With r²SCAN, we obtain for MnSr2SbO6 (No. 87) (remark: the magnetic order is undecided) a net spin moment of 0.40 μB/atom. With Boltzmann equation in r2SCAN, we obtain for In5AgTe8 (No. 111) a relative coherence contribution to the lattice thermal conductivity at 300 K (BTE, r2SCAN) of 4.24 %, a κL anisotropy (max/min) at 300 K from the r²SCAN phonon BTE of 1.90, a worst-direction phonon thermal conductivity kph at 300 K (Boltzmann transport, r2SCAN) of 1.20 W m⁻¹ K⁻¹, a r2SCAN average phonon linewidth-to-frequency ratio at 300 K of 1.6 % and an average κL (r2SCAN, 300 K) of 1.91 W m⁻¹ K⁻¹. Measurements on it find a thermal conductivity of 1.08 W/(m K) (polycrystal, 295 K, laser flash). With r2SCAN+U, we obtain for CuAg2P4O12 (No. 15) (remark: the magnetic order is undecided) a maximum local moment m_max of 0.77 μ_B, a saturation magnetization of 0.05 T and a FM stabilisation energy against the most favourable competing order of 0.0 meV per magnetic atom. Calculations on FeBaF4 (No. 36) (temperature: 300, grain: 20, mass of: Ba, mass: 65.4) with Boltzmann equation in r2SCAN+U, with Ba's mass set to 65.4 yield a mean relative phonon linewidth at 300 K (BTE, r2SCAN+U, one element's mass changed) of 9.73 %.